formula, space group, functional, result, experimental value
Zn3Fe4Mo6O24, P-1, r²SCAN+U shifted to the HSE06 gap, "principal refractive index at 589 nm (axis inclined 40° to c) 2.30; refractive index at 589 nm for light polarized at 37° to a 2.50; n (λ = 589 nm, E at 37° to b) 2.52", -
BaLuGe4N7, P63mc, r²SCAN shifted to the HSE06 gap, refractive index perpendicular to the c axis at 589 nm 2.33; refractive index for 589 nm light polarised parallel to the c-axis 2.36, -
Cs2Hg2GeBr4, I4/mmm, r²SCAN+rVV10 shifted to the HSE06 gap, refractive index perpendicular to the c axis at 589 nm 2.57; refractive index for 589 nm light polarised parallel to the c-axis 1.26, -
NaCrSeS, R3m, r²SCAN shifted to the HSE06 gap, refractive index perpendicular to the c axis at 589 nm 3.20; refractive index for 589 nm light polarised parallel to the c-axis 2.75, -
KCuAu2S2, C2/m, r²SCAN+rVV10 shifted to the HSE06 gap, principal refractive index at 589 nm (axis inclined 11° to c) 2.44; refractive index at 589 nm for light polarized at 10° to a 2.90; index of refraction along b at a wavelength of 589 nm 2.99, -
FeP5O15, P21/m, r²SCAN+U+rVV10 shifted to the HSE06 gap, index of refraction along b at a wavelength of 589 nm 1.61; principal refractive index at 589 nm (axis inclined 52° to c) 1.62; refractive index at 589 nm for light polarized at 36° to a 1.85, -
Ra3CaU2O9, P-3m1, r²SCAN+U shifted to the HSE06 gap, refractive index perpendicular to the c axis at 589 nm 2.03; refractive index for 589 nm light polarised parallel to the c-axis 2.04, -
C12H14Cu3N16O6, P-1, r²SCAN+rVV10 shifted to the HSE06 gap, "refractive index at 589 nm for light polarized at 53° to a 1.59; n (λ = 589 nm, E at 36° to b) 1.84; principal refractive index at 589 nm (axis inclined 17° to c) 2.18", -
C11H14ClN3O2S, P-1, r²SCAN+rVV10 shifted to the HSE06 gap, "n (λ = 589 nm, E at 3° to b) 1.55; refractive index at 589 nm for light polarized at 28° to a 1.91; principal refractive index at 589 nm (axis inclined 24° to c) 2.06", -
TlCaBiCl6, P-31c, r²SCAN+rVV10 shifted to the HSE06 gap, refractive index perpendicular to the c axis at 589 nm 1.96; refractive index for 589 nm light polarised parallel to the c-axis 1.94, -
RbKReF6, P-31c, r²SCAN shifted to the HSE06 gap, refractive index perpendicular to the c axis at 589 nm 1.49; refractive index for 589 nm light polarised parallel to the c-axis 1.48, -
Ba3Nb2S9, P21/c, r²SCAN+rVV10 shifted to the HSE06 gap, refractive index at 589 nm for light polarized at 33° to a 2.91; index of refraction along b at a wavelength of 589 nm 3.00; principal refractive index at 589 nm (axis inclined 40° to c) 3.14, -
massicot (PbO), -, r²SCAN+rVV10 shifted to the HSE06 gap, a-axis refractive index at 589 nm 2.57; index of refraction along b at a wavelength of 589 nm 2.58; refractive index for 589 nm light polarised parallel to the c-axis 2.69, "refractive index = 2.51 (massicot, at 589 nm), refractive index = 2.61 (mineral optics)"
Ag2SnTeO6, C2/m, r²SCAN shifted to the HSE06 gap, index of refraction along b at a wavelength of 589 nm 2.43; principal refractive index at 589 nm (axis inclined 13° to c) 2.59; refractive index at 589 nm for light polarized at 49° to a 2.71, -
C8H8N2O4, P-1, r²SCAN+rVV10 shifted to the HSE06 gap, "refractive index at 589 nm nearly parallel to a* 1.50; principal refractive index at 589 nm (axis inclined 47° to c) 1.94; n (λ = 589 nm, E at 34° to b) 2.50", -
CsRb4I5, R-3m, r²SCAN+rVV10 shifted to the HSE06 gap, refractive index perpendicular to the c axis at 589 nm 1.73; refractive index for 589 nm light polarised parallel to the c-axis 1.74, -
Rb5YO4, Pmmn, r²SCAN+rVV10 shifted to the HSE06 gap, a-axis refractive index at 589 nm 1.74; index of refraction along b at a wavelength of 589 nm 1.74; refractive index for 589 nm light polarised parallel to the c-axis 1.72, -
Cs3FeBr5, I4/mcm, r²SCAN+U+rVV10 shifted to the HSE06 gap, refractive index perpendicular to the c axis at 589 nm 1.76; refractive index for 589 nm light polarised parallel to the c-axis 1.75, -
PbFeBr5, C2/c, r²SCAN+U+rVV10 shifted to the HSE06 gap, refractive index at 589 nm for light polarized at 12° to a 2.23; index of refraction along b at a wavelength of 589 nm 2.29; principal refractive index at 589 nm (axis inclined 18° to c) 2.37, -
PbMn(SeO4)2, R32, r²SCAN+U shifted to the HSE06 gap, refractive index perpendicular to the c axis at 589 nm 1.97; refractive index for 589 nm light polarised parallel to the c-axis 1.94, -
Pb5SnBr12, C2/m, r²SCAN+rVV10 shifted to the HSE06 gap, refractive index along c* at a wavelength of 589 nm 2.26; a-axis refractive index at 589 nm 2.35; index of refraction along b at a wavelength of 589 nm 2.35, -
Ag2Mg2TeO6, C2/m, r²SCAN shifted to the HSE06 gap, refractive index at 589 nm for light polarized at 41° to a 1.93; principal refractive index at 589 nm (axis inclined 32° to c) 1.93; index of refraction along b at a wavelength of 589 nm 1.94, -
TlIn5S8, Cm, r²SCAN shifted to the HSE06 gap, index of refraction along b at a wavelength of 589 nm 2.80; principal refractive index at 589 nm (axis inclined 50° to c) 2.81; refractive index at 589 nm for light polarized at 37° to a 2.84, -
TlAgTe, Pnma, r²SCAN+rVV10 shifted to the HSE06 gap, a-axis refractive index at 589 nm 5.24; index of refraction along b at a wavelength of 589 nm 5.16; refractive index for 589 nm light polarised parallel to the c-axis 4.49, -